Simulation summary

Formula	Symmetry	System	Functional	Remark	Result	experiment
ordered Sc0.8Al0.2N	#12	-	r2SCAN meta-GGA	-	me* 0.30 m₀	-
ordered Sn0.8Ge0.2S0.6Te0.4(010) surface	#160	4.2 Å film	DFT-LDA	-	theoretical min. direct gap 1.078 eV	-
TaTiSi2	#71	hafnium-for-titanium substitution (Hf(Ti)), 1 in 8	GGA-PBEsol	-	lattice constant a 3.561 angstrom; b-axis lattice constant 4.490 angstrom; c-axis length 7.495 angstrom; mean distance between the dopant and its 12 nearest neighbours 2.846 angstrom; relative change in volume per atom 1.197 %	-
RhPt	R-3m	neutral Pt vacancy, 32-atom cell, Pt-rich	GGA-PBEsol	-	defect formation energy 1.47 eV	-
MgSbS3	-	sheet	PBE0@PBE	-	electron affinity 4.24 eV	-
ordered Ga0.875Al0.125P0.75Sb0.25	#6	neutral antimony antisite on the gallium site (Sb(Ga)) (site 6 of 7), 32-atom cell	GGA-PBEsol	-	average outward movement of the atoms coordinating the defect site 0.276 angstrom; maximum atomic displacement in the host lattice 0.343 angstrom	-
NiTh(100) surface	#62	13.9 Å film	GGA-PBEsol	-	surface energy per unit area 1.65 J/m^2	-
In2Al2P3Bi	#6	neutral bismuth antisite on the indium site (Bi(In)) (next to 1 Bi and 3 P), 32-atom cell, from the pure elements	r2SCAN+D4	-	defect formation energy 1.94 eV	-
lutetium tantalate	#141	-	r2SCAN meta-GGA	-	mass density 8.200 g/cc; mean nearest-neighbour (NN) spacing 1.912 angstrom; lattice constant a 7.164 angstrom; c-axis length 6.627 angstrom; mean bond length at the Ta site for 4-fold coordination 1.849 angstrom	LuTaO4 (phase not stated): density = 9.75 g/cm³
zinc-blende CdTe	F-43m	(110) surface, 11.4 Å film	GGA-PBEsol	-	mean nearest-neighbour (NN) spacing 2.767 angstrom; film thickness (nucleus to nucleus) 9.576 angstrom; shortest interatomic distance d_min 2.746 angstrom	-
Hg6S3Se2Te	#156	neutral sulfur monovacancy (V(S)) (site 3 of 3), 36-atom cell, from the pure elements	PBE+D4	doubtful: it includes the strain energy of another functional's geometry	defect formation energy 1.60 eV	-
Pb3Sn4GeSe8	-	2D sheet	HSEsol	doubtful	E_vac − E_VBM 4.56 eV	-
β-gallium(II) selenide	-	2D sheet, 3 layers	rev-vdW-DF2	-	electron affinity 4.34 eV	GaSe (phase not stated): electron affinity = 3.35 eV
beta-quartz silicon dioxide	-	-	GGA-PBEsol	-	cell volume per atom 14.0 A^3/atom	volume = 13.23 Å³/atom (diffraction)
2H-gallium antimonide(10-10) surface	-	14.9 Å film	GGA-PBEsol	-	mean nearest-neighbour (NN) spacing 2.622 angstrom; film thickness (nucleus to nucleus) 13.02 angstrom; shortest interatomic distance d_min 2.569 angstrom	-
WTeS	C2/m	-	vdW-DF2	-	cell volume per atom 25.3 A^3/atom	-
ordered KTa0.25Nb0.75S3	#160	-	AM05	doubtful: it includes the strain energy of another functional's geometry	formation energy -1.04 eV atom⁻¹	-
4H-Ag	P63/mmc	neutral Ag vacancy (site 2 of 2), 36-atom cell, from the pure elements	SCC-DFTB (tight binding)	-	defect formation energy 1.30 eV	-
GaAlBi2	P3m1	under +2% of biaxial strain in the (0001) plane	RPBE	-	density of states within about 0.4 eV of the Fermi energy 0.074 states/eV per atom	-
Ga2AlP3	I-4m2	(100) surface, 5.8 Å film	GGA-PBEsol	-	E_vac − E_VBM 5.50 eV	-
c-boron nitride(110) surface	-	7.6 Å film	rSCAN	-	electron affinity 3.86 eV	BN (cubic, F-43m): electron affinity = -0.3 eV
ordered PbSe0.5Te0.5(110) surface	#26	15.9 Å film	GGA-PBEsol	-	E_vac − E_VBM 4.51 eV	-
GeBi2Te4	-	2D sheet, under +1% of biaxial strain in its plane	GGA-PBE	doubtful	electron affinity 4.91 eV	-
CuAgLi4Sb2(11-20) surface	#160	11.5 Å film	GGA-PBEsol	-	E_vac − E_VBM 3.63 eV	-